rock-salt ZrSe by r2SCAN meta-GGA → ΔHf -1.17 eV atom⁻¹
CdGeO3 ilmenite [R-3] by r2SCAN meta-GGA → electronic part of the relative permittivity at the r²SCAN level 4.27
NiRhAs [Pnma] by r2SCAN meta-GGA → volume per atom 13.1 Å3/atom [experiment: NiRhAs (P4/nmm): volume 13.05 Å³/atom (diffraction)]
Ag8Mg16Al7AsTe32 [I-42m] by HSEsol → ΔHf -0.70 eV atom⁻¹
InTe3 [P21/m] by HSE06 hybrid DFT → theoretical electronic band gap 0.00 eV
Rh5Si3 [Pbam] by r2SCAN meta-GGA → density 9.41 g/cc, cohesive energy Ec 5.93 eV atom⁻¹, D(EF) 0.51 per eV per atom [experiment: density 9.562 g/cm³ (X-ray)]
Ba4Sn11RuO16 [P1] by r2SCAN meta-GGA → bulk modulus B0 35 GPa
Mn5Fe [Cmmm], (010) surface by r2SCAN meta-GGA (remark: on (010), with the saddle 0.13 eV below the gas) → r2SCAN H2O(g) dissociative chemisorption barrier 0.00 eV
BeAl2SiN4 [Pc] by an optimally tuned hybrid → theoretical electronic band gap 7.28 eV
GeNb2O6 [C2/c], Ag on Ge's site by the study of a defect (r2SCAN, against HSE06's band edges) → energy of formation of the defect with the Fermi energy at the gap centre, in the growth limit that favours it 1.44 eV
calcium-ferrite-type CaCr2O4 by r2SCAN meta-GGA → volume per atom 10.2 Å3/atom [experiment: volume 10.23 Å³/atom (diffraction)]
LuFe7(PO4)8 [P1] by r2SCAN+U → theoretical smallest valence-to-conduction band separation at the same k-point 2.90 eV
Ba2Y2O5 [C2/m], interstitial I (I_i) by r2SCAN meta-GGA (remark: for that concentration alone, with the framework broken) → E_bind (single I interstitial) -2.62 eV
FeAl6 [Cmcm] by revTPSS → density 3.51 g/cc, D(EF) 0.34 per eV per atom [experiment: density 3.407 g/cm³ (X-ray)]
CaNb2O4 [Pbcm] by r2SCANh → theoretical electronic band gap 2.07 eV
MgNi2Ge2 [Cmcm] by r2SCAN meta-GGA → net magnetization 0.00 μB/atom
AgZn3InS5(021) surface [P1] by band alignment in G0W0 (on r2SCAN's bands) (remark: a learned potential puts a cut that couldn't be used 0.09 J/m² lower) → E_vac − E_VBM at the G0W0 level 7.06 eV, E_vac − E_CBM (G0W0, most stable face) 4.42 eV
Ca3Pt2Cu(101) surface [Pnma] by r2SCAN meta-GGA → surface energy γ 0.72 J/m^2
Ba2Mg6Si3 [P-62m] by r2SCAN meta-GGA → volume per atom 26.0 Å3/atom
CdTi4N3 [P63/mmc] by DFT-LDA → bulk modulus B0 208 GPa
YSc2O4(023) surface [Cmcm] by r2SCAN+rVV10 → vacuum work function 3.62 eV
AuBiSb [C2] by r2SCAN+rVV10 → volume per atom 28.3 Å3/atom
Ce5Ga2Ge [I4/mcm] by r2SCAN meta-GGA (remark: the magnetic order is undecided) → maximum local moment m_max 1.23 μB, volume magnetization μ0M 0.39 T, spin polarization ratio at the Fermi energy (absolute value) 43 %, lowest energy among non-FM spin configurations, referenced to FM 1 meV per magnetic atom
ZrCu6Si2(112) surface [P4/mmm] by r2SCAN meta-GGA → surface energy γ 1.49 J/m^2